DFT results

crystal & space group & case & theory & remark & volume [Å³ per atom] & observed \\
\hline
rock-salt mercuric oxide & - & under an applied pressure of 12 GPa & GGA-PBEsol & - & 13.2 & HgO (Imm2) at ambient pressure: volume 16.13 Å³/atom (diffraction) \\
Fe2In3 & #164 & (0001) biaxial strain, ε = -1% & PET-OMat-S (machine-learned potential) & - & 19.1 & - \\
CoOBr & Pmmn & - & rVV10 & - & 15.9 & - \\
In2Al5As4P3 & #160 & - & r²SCAN & - & 23.3 & - \\
ZrIr2Pt & #123 & - & r²SCAN & - & 15.7 & - \\
K2BaIrO5 & #71 & - & GGA-PBEsol & - & 15.6 & - \\
Mo3Sb7 & Im-3m & +1% uniaxial strain along [001] & PET-OMat-S (machine-learned potential) & - & 22.6 & - \\
C13H10N4O5 & #5 & (010) biaxial strain, ε = -3% & HSE06+D3 & - & 9.5 & unstrained C13H10N4O5 (C2): volume 9.89 Å³/atom (120 K, diffraction) \\
Hf3AuN & #221 & (110) biaxial strain, ε = +1% & PET-OMat-S (machine-learned potential) & - & 17.2 & - \\
cadmium selenide (CdSe) & #136 & (100) biaxial strain, ε = +3% & HSE06 & - & 30.9 & unstrained CdSe (P63mc): volume 28.05 Å³/atom (diffraction) \\
C22H24S2 & #2 & - & rVV10 & - & 9.1 & volume 9.79 Å³/atom (300 K, diffraction) \\
Ni3In2Te2 & #12 & (100) biaxial strain, ε = +1.5% & PET-OMAD-S (machine-learned potential) & - & 19.2 & - \\
CdHfN2 & #156 & - & HSE06 & - & 13.6 & - \\
C16H12N8Te2 & P-1 & - & r2SCAN+D3(BJ)-ATM & - & 11.3 & - \\
BaMgZn2 & #160 & - & PET-OMat-S (machine-learned potential) & - & 28.2 & - \\
AgNCO & #160 & - & PET-MAD-S 1.6 (machine-learned potential) & - & 15.1 & - \\
Ti3Co5 & #65 & uniaxially strained by +0.5% along [001] & MEAM (force field) & - & 12.2 & - \\
Ag3BiSe4 & #25 & - & r²SCAN & - & 28.4 & - \\
In2AlSb2As & #8 & - & r²SCAN & - & 30.8 & - \\
Sn3CuAu2 & R-3c & - & HSE06 & - & 21.7 & - \\
Fe2PtAl3 & #123 & - & r²SCAN & - & 12.3 & - \\
AgZn2GaS2Se2 & #8 & - & GGA-PBEsol & - & 21.8 & - \\
CuCd2InSe4 & #121 & - & GGA-PBEsol & - & 26.2 & - \\
Hf4ScGaN2 & #187 & uniaxially strained by -1% along [1-100] & r²SCAN & - & 16.4 & - \\
Ag2CdSnSe4 & #39 & - & GGA-PBEsol & - & 27.4 & - \\
MnCoPtAl & #216 & - & GGA-PBEsol & - & 12.9 & - \\
Hf2ZrTiO8 & #12 & (001) biaxial strain, ε = +1% & HSE06 & - & 12.0 & - \\
MgY2Se4 & #42 & - & PET-MAD-S 1.6+D3(BJ) (machine-learned potential) & doubtful: a label or description may not fit the structure that was computed & 25.8 & - \\
Hf2NbVN4 & #2 & P-1-ordered, unlike-pair fraction 60% & PET-MAD-S 1.6 (machine-learned potential) & - & 10.8 & - \\
TlUF6 & #148 & - & SevenNet-0 (machine-learned potential) & - & 18.9 & - \\
CsRb2AsO4 & #121 & - & MACE-MPA-0+D3(BJ) (machine-learned potential) & - & 22.3 & - \\
HfZrSi2As2 & #99 & - & PET-OMAD-S (machine-learned potential) & - & 17.5 & - \\